With HISS, we obtain for the (110) surface of V5Cr4Zn [P4/mmm] (4.1 Å film) a theoretical bandgap of 0.0 eV.

With r²SCAN, we obtain for the tetragonal IrNb3Pt2(101) surface [P4/mmm] (d_slab = 8.2 Å) a theoretical bandgap of 0.0 eV.

Calculations on the rhombohedral Ge4PdPt2(11-20) surface [R-3m] (d_slab = 6.0 Å) with AM05 yield a theoretical bandgap of 0.0 eV.

Calculations on a sheet of Ti2Pt3S5Se5 [Cm] (1 layer) with HISS (remark: doubtful: the cells may differ in a second way, such as a distortion that only some of them made, so their differences needn't come from the stated change) yield a theoretical bandgap of 1.6 eV.

Calculations on BaAgZn2 [R-3m] with HISS+SOC yield a theoretical bandgap of 0.0 eV.

Calculations on the monoclinic Au2La3Si4(110) surface [C2/m] (d_slab = 7.9 Å) with HSE06 yield a theoretical bandgap of 0.0 eV.

Experiment gives PbSe0.5Te0.5 (alloy, Fm-3m) a band gap of 0.3 eV (300 K, optical gap). Calculations on tetragonal ordered PbSe0.5Te0.5 [I41/amd] with HISS yield a theoretical bandgap of 0.9 eV.

With HSE06, we obtain for the orthorhombic Ru6Sc5Zr(001) surface [Immm] (d_slab = 13.5 Å) a theoretical bandgap of 0.0 eV.

Calculations on orthorhombic Ag2BaZn2 [Fmmm] with HISS yield a theoretical bandgap of 0.0 eV.

Calculations on TiMo2S3Se3 [Cm] with HSE06+D3(BJ) yield a theoretical bandgap of 0.6 eV.

Calculations on the tetragonal GeInMg2Sr(100) surface [I4mm] (d_slab = 4.5 Å) with HSE06 yield a theoretical bandgap of 0.0 eV.

In the lab, bulk Ga2Ru (Fddd) shows a band gap of 0.42 eV. Calculations on the orthorhombic Ga2Ru(001) surface [Fddd] (d_slab = 8.7 Å) with HSEsol yield a theoretical bandgap of 0.0 eV.

With evGW@r2SCAN, we obtain for triclinic Br2Pb3SeTe [P-1] a theoretical bandgap of 1.6 eV.

With TM, we obtain for the trigonal BGa2P3(11-20) surface [P3m1] (d_slab = 3.6 Å) a theoretical bandgap of 1.9 eV.

Calculations on ZnPb3S4 [Pm-3m] with HSE06 yield a theoretical bandgap of 0.0 eV.

With r²SCAN, we obtain for orthorhombic Co5MoPt6 [Immm] (remark: doubtful) a theoretical bandgap of 0.0 eV.